First-principles data

- MgSiAs2 (space group Pna21): HSE06@PBE calculated band gap E_g 2.01 eV [expt.: MgSiAs2 (I-42d): band gap 1.83 eV]
- beta-BiI: r2SCAN+D3(BJ) (remark: doubtful) harmonic average of the effective mass of holes over crystal directions 0.497 m_0
- trigonal S3SeWZr (space group P3m1, no. 156), (0001) in-plane biaxial strain of +2.4%: r2SCAN+D3(BJ) a 3.474 angstrom, c-axis length 12.34 angstrom, crystal density 5.795 g/cm3, average nearest-neighbor distance 2.532 angstrom, shortest Se–X distance (X in the first shell) 2.581 angstrom, maximum distance from Se to its first-shell neighbors 2.581 angstrom
- orthorhombic MoOS3W (space group Imm2, no. 44): TPSS (remark: doubtful: it includes the strain energy of another functional's geometry) energy relative to the ordered Amm2 structure 43.54 meV per atom
- orthorhombic B4CoMn (space group Pmm2, no. 25), (001) in-plane biaxial strain of +1.2%: revPBE near-Fermi-level density of states (DOS, window half-width ≈ 0.2 eV) 0.264 states/eV per atom
- trigonal MgSe3Zn2 (space group P3m1, no. 156): MACE-MPA-0 (machine-learned potential) Voigt–Reuss–Hill shear modulus 22.12 GPa, isotropic Young's modulus in the Voigt–Reuss–Hill (VRH) scheme 58.18 GPa, second-order elastic constant C11 88.94 GPa, second-order elastic constant C12 37.62 GPa, second-order elastic constant C13 30.69 GPa, second-order elastic constant C33 96.23 GPa
- rhombohedral AlGa2InO6 (space group R3, no. 146), (0001) in-plane biaxial strain of +0.5%: PBE calculated min. direct gap 2.457 eV
- PbSnAs2 (space group R3m), -0.8% biaxial strain in the (0001) plane: PBE+D3(BJ) ΔE vs. the undeformed cell 1.211 meV per atom, average in-plane stress (tensile positive) -0.618 GPa
- CdPbO2 (space group P4mm), at 1 GPa: rev-vdW-DF2 electron band mass 0.65 m_0
- orthorhombic InLuN3Sc (space group Imm2, no. 44): PBEsol electron band mass 0.36 m_0
- orthorhombic BrNZn2 (space group Pnma, no. 62), (100) in-plane biaxial strain of -1.2%: PBE ΔE vs. the undeformed cell 1.655 meV per atom, average in-plane stress (tensile positive) -1.174 GPa
- L10 PtFe (space group P4/mmm): r2SCAN net spin moment 1.78 μ_B/atom [expt.: net moment 1.7 μB/atom]
- PbGa (space group R-3m): optB86b-vdW V/N 25.9 Å³/atom
- tetragonal SiTa2 (space group I4/mcm, no. 140): PBEsol near-Fermi-level density of states (DOS, window half-width ≈ 0.2 eV) 0.557 states/eV per atom, intraband plasma frequency ω_p (isotropic average) 3.367 eV, in-plane Drude plasma frequency 3.102 eV, free-carrier plasma energy in the c direction 3.842 eV, ρ × λ (directional average) 18.26 10⁻¹⁶ Ω m², basal-plane resistivity scaling figure of merit (ρ_0λ) 19.43 10⁻¹⁶ Ω m²
- monoclinic Ni2PdPtSi4 (space group Pm, no. 6), (010) in-plane biaxial strain of +2%: LAK near-Fermi-level density of states (DOS, window half-width ≈ 0.2 eV) 0.313 states/eV per atom
- Ni3Ga (space group Pm-3m): LDA near-Fermi-level density of states (DOS, window half-width ≈ 0.2 eV) 1.018 states/eV per atom, Fermi-surface average of v_F 2.259 10⁵ m/s, spin polarization ratio near the Fermi energy -26.71 %, largest on-site spin moment 0.216 μB
- AuCu3-type Tl3Y (space group Pm-3m, no. 221): LDA (VWN) calculated band gap E_g 0.00 eV [expt.: band gap 0 eV (L1_2, a metal, no gap)]
- STeW, two-dimensional (2D) nanosheet: r2SCAN calculated min. direct gap 1.636 eV
- GaAlAsSb (space group P3m1), at 0.5 GPa: HSE06@PBE calculated band gap E_g 0.90 eV
- TiAsCl (space group P3m1): LDA ΔE_f -1.02 eV atom⁻¹
- hexagonal Co3Mo (space group P-6m2, no. 187), with the lattice vectors of MoRu3: PBEsol calculated band gap E_g 0.00 eV
- PbMgS2 (space group R-3m): PBEsol electron band mass 0.29 m_0
- ε-GaTe: HSE06 calculated band gap E_g 0.92 eV [expt.: GaTe (phase not stated): band gap 1.65 eV (direct)]
- tetragonal CNNb2 (space group P4/nmm, no. 129), uniaxial strain ε = +1.5% along [001]: PET-MAD-S 1.6 (machine-learned potential) ΔE vs. the undeformed cell 3.509 meV per atom, uniaxial stress (tension positive) 6.546 GPa